As measured, Ru (P63/mmc) has a Young's modulus of 430 GPa. As measured, Ru (hcp, P63/mmc) has a shear modulus of 173 GPa (298 K, annealed). Calculations on ruthenium (Ru) (space group Fm-3m) with LAK yield a density of states within about 0.2 eV of the Fermi level of 1.113 states/eV per atom, a mean Fermi velocity of 6.728 10⁵ m/s, a shear modulus (Hill average) of 164.6 GPa, a Young's modulus (Hill average) of 412.7 GPa, an elastic constant C11 of 422.5 GPa and an elastic constant C12 of 207.8 GPa.

Calculations on Co3Ni2Si10 (space group Immm) ((001)-plane biaxial strain: +1%) with PBEsol yield a volume of 12.8 Å³/atom.

Calculations on AlCdInO4 (space group R3m) with MACE-MPA-0+D3(BJ) (machine-learned potential) yield an elastic constant C44 of 24.24 GPa, a Poisson's ratio (Hill average) of 0.381, a longitudinal speed of sound in a polycrystal of 5.779 km/s, a transverse speed of sound in a polycrystal of 2.534 km/s and an elastic Debye temperature of 367.6 K.

In the lab, Cd0.5Zn0.5S0.5Se0.5 (wurtzite, P63mc) shows a band gap of 2.45 eV (film, 300 K, optical transmission). With HSE06@PBE, we obtain for CdSSeZn (space group Pmm2) ((001)-plane biaxial strain: -1.6%) a calculated smallest direct gap of 1.742 eV.

Calculations on O4TaV (space group Pmmm) with r²SCAN yield a volume of 11.1 Å³/atom.

Calculations on MnNa2NiO4 (space group I-4m2) ((100) plane strained biaxially by -2.4%, remaining dimensions unchanged) with PBEsol yield a calculated band gap of 0.00 eV.

Calculations on Na6NiB4O10 (space group P-1) with PBE+U yield a largest spin moment on one atom of 1.760 μB.

Calculations on C3NbSi2 (space group P3m1) ((11-20)-plane biaxial strain: -3.6%) with r²SCAN yield a density of states within about 0.4 eV of the Fermi level of 0.255 states/eV per atom, an energy relative to the unstrained cell of 44.57 meV/atom and a mean in-plane stress, positive in tension of -17.16 GPa.

With PBEsol, we obtain for TlZr3 (space group Pm-3n) a formation energy of -0.19 eV/atom.

Experiment gives Cs2ReCl6 (Fm-3m) a volume of 29.96 Å³/atom (diffraction). With r²SCAN, we obtain for Cs2ReCl6 (space group Fm-3m) a volume of 30.9 Å³/atom.

With PW91, we obtain for InO6Sc3 (space group Cm) (remark: doubtful: it includes the strain energy of another functional's geometry) a formation energy of -3.03 eV/atom.

Measurements on Ag2Se (P212121) find a band gap of 0.08 eV (293 K). Calculations on silver selenide (Ag2Se) (space group Pn-3m) with PBE+D3 yield a calculated smallest direct gap of 1.357 eV.

With PBEsol, we obtain for Nb2SiN (space group P4/mmm) an elastic constant C13 of 90.56 GPa, an elastic constant C33 of 427.9 GPa, an elastic constant C44 of 66.81 GPa, a Poisson's ratio (Hill average) of 0.291, a longitudinal speed of sound in a polycrystal of 7.063 km/s and a transverse speed of sound in a polycrystal of 3.837 km/s.

Calculations on Fe2Mo (space group P63/mmc) ((10-10)-plane biaxial strain: +3%) with PBEsol (remark: doubtful) yield a net magnetic moment of 0.40 μB/atom.

Calculations on rock-salt LaP (space group Fm-3m) (on the lattice of LaSe) with PBE (remark: without LO-TO splitting) yield a highest zone-center phonon frequency of 146 cm-1.

With PBEsol, we obtain for Al2Bi2Li3 (space group C2/m) a volume of 22.9 Å³/atom.

Calculations on cubic potassium hexabromoplatinate(IV) (P = 2 GPa) with LDA (remark: doubtful) yield a hole mass (harmonic mean over directions) of 0.772 m_e.

Calculations on TaNbC2 (space group P-6m2) with r²SCAN yield a density of states within about 0.2 eV of the Fermi level of 0.815 states/eV per atom.

Calculations on a 2D slab of HfS2Se2Ti (biaxial in-plane strain ε = -1.6%) with HSE03 yield an ionization energy of 5.84 eV.

With PET-MAD-S 1.6 (machine-learned potential), we obtain for BePb4SSe4 (space group I4mm) (remark: doubtful: it includes the strain energy of another functional's geometry) a formation energy of -0.54 eV/atom.

Calculations on MnNi2 (space group I4/mmm) with MEAM (force field) (remark: not the ground state) yield a shear modulus (Hill average) of 69.28 GPa, a Young's modulus (Hill average) of 182.7 GPa, an elastic constant C11 of 282.6 GPa, an elastic constant C12 of 81.10 GPa, an elastic constant C13 of 138.5 GPa and an elastic constant C33 of 225.0 GPa.

Calculations on S4Se2V3 (space group P-3m1) with HSE06 yield a largest spin moment on one atom of 1.367 μB.

With PBEsol, we obtain for FeMnNi6 (space group P4/mmm) a lattice constant a of 3.496 Å, a lattice constant c of 14.03 Å, a density of 8.965 g/cm³, a mean distance to the nearest neighbour of 2.461 Å, a shortest distance from Fe to its first shell of neighbours of 2.449 Å and a longest distance from Fe to its first shell of neighbours of 2.474 Å.

In experiments on SiC (R3m) at ambient pressure, the volume is 10.33 Å³/atom (diffraction). Calculations on 4H-silicon carbide (P = 10 GPa) with MEAM (force field) yield a volume of 9.9 Å³/atom.

Calculations on Ge2S5SbSc (space group P3m1) with PET-OMat-S (machine-learned potential) (remark: doubtful: it includes the strain energy of another functional's geometry) yield a formation energy of -0.66 eV/atom.

Calculations on GeSi3O8 (space group P3m1) with LDA yield a formation energy of -2.65 eV/atom.

Calculations on Al3TaTi2 (space group Pmmm) with PBE yield a volume of 16.5 Å³/atom.

With HSE06, we obtain for B3InP4 (space group P-43m) a calculated band gap of 0.53 eV.

With r²SCAN+D3(BJ), we obtain for Mo2NbSe8W (space group Pmm2) ((010)-plane biaxial strain: -0.75%) a longest distance from Mo to its first shell of neighbours of 2.534 Å and a strain normal to the (010) plane of 0.328 %.

With PBE, we obtain for GaInSc2Se6 (space group R3) a formation energy of -1.00 eV/atom.

Calculations on ScLaO3 (space group C2/c) with MACE-MPA-0 (machine-learned potential) yield a formation energy of -3.67 eV/atom.

Calculations on CoCu2 (space group Fm-3m) with SevenNet-0 (machine-learned potential) (remark: without LO-TO splitting) yield a highest zone-center phonon frequency of 204 cm-1.